PtS in P42/mmc, -0.75% biaxial strain in the (001) plane by PET-MAD-S 1.6 (machine-learned potential) => lowest optical phonon at the zone centre (negative if imaginary) 108.5 cm⁻¹
SrPd2As2 in I4/mmm, biaxially strained by +1% in the (001) plane by DFT (r2SCAN) (remark: doubtful: the k-mesh, or the interpolation on it, may be too coarse) => density of states within about 0.2 eV of the Fermi level 0.384 states/eV per atom
Li2PdAl in F-43m by DFT (PBEsol) => volume 13.7 Å³/atom; vs experimental value: volume 13.72 Å³/atom (diffraction)
Si2GeC in Cm, pressurized to 16 GPa by DFT (PBE) => volume 13.7 Å³/atom
Ge3Si5 in Cm by DFT (PBEsol) => volume 21.0 Å³/atom
Ga2InAsSb2 in Imm2 by DFT (PBEsol) => density 5.583 g/cm³, mean distance to the nearest neighbour 2.552 Å, lattice constant a 4.318 Å, lattice constant b 12.89 Å, lattice constant c 6.118 Å, mean distance from the In site to its 4 nearest neighbours 2.732 Å
AuTe2I in Pmma by WC (remark: doubtful) => density of states within about 0.2 eV of the Fermi level 0.149 states/eV per atom
Mo3WS8, sheet by DFT-LDA => electron affinity 4.29 eV
ordered Cd0.25Zn0.75O in P3m1, [0001] axis strained uniaxially by +4.5% by DFT (PBEsol) => energy relative to the unstrained cell 11.86 meV/atom, uniaxial stress, positive in tension 7.030 GPa
BaSnO2 in P4mm by rVV10 => elastic constant C33 43.88 GPa, elastic constant C44 28.56 GPa, Poisson's ratio (Hill average) 0.342
In3GaP4 in I-42m by DFT (r2SCAN) => volume 20.0 Å³/atom
WMn in Cmm2 by PET-OMat-S (machine-learned potential) => volume 13.9 Å³/atom
Ta2WVP4 in P3m1 by SevenNet-l3i5 (machine-learned potential) => formation energy -0.82 eV/atom
Pb2Cd in I4/mmm by DFT (PBE) => volume 29.6 Å³/atom
CaCu5-type LaCo5, biaxially strained by +1% in the (0001) plane by DFT (PBE) => strain normal to the (0001) plane -1.017 %
rock-salt HgSe in Fm-3m by DFT-LDA => bulk modulus 81 GPa; vs experimental value: HgSe (zinc blende, F-43m): bulk modulus 51.6 GPa (high-pressure elastic constant measurement)
La2ScAlO6 in Fm-3m by DFT (PBE) (remark: doubtful: it includes the strain energy of another functional's geometry) => formation energy -3.29 eV/atom
cubic tungstia, [110] axis strained uniaxially by -3% by DFT (PBEsol) => volume 13.6 Å³/atom; vs experimental value: unstrained WO3 (P21/c): volume 13.24 Å³/atom (diffraction)
ordered Ba0.5Sr0.5TiO3 in P4mm by DFT (PBE) => lowest optical phonon at the zone centre (negative if imaginary) -98.12 cm⁻¹, mean electronic relative permittivity 5.902, long-wavelength refractive index (mean over directions) 2.429, birefringence (extraordinary less ordinary index) -0.173; vs experimental value: Ba0.5Sr0.5TiO3 (alloy, Pm-3m): electronic permittivity 5.37 (298 K, square of refractive index, film deposited at 0% OMR, refractive index squared), refractive index 2.45 (film, at 470 nm, 298 K)
ordered Sn0.5Si0.5O2 in Cmmm, biaxially strained by -0.5% in the (001) plane by PET-MAD-S 1.6 (machine-learned potential) => lowest optical phonon at the zone centre (negative if imaginary) 151.1 cm⁻¹
hafnium germanate in I-4m2, in the unit cell of HfTiO4 by DFT (PBE) => mean electron effective mass 0.51 m_e
Ti8N5 in P-4m2, biaxially strained by -0.75% in the (100) plane by GFN1-xTB (tight binding) => energy relative to the unstrained cell 0.663 meV/atom, mean in-plane stress, positive in tension -1.589 GPa
CdZnSeTe in P3m1 by Stillinger-Weber (force field) => volume 27.8 Å³/atom
magnesium monosulfide in P6_3mc by DFT (PBEsol) => mean electron effective mass 0.25 m_e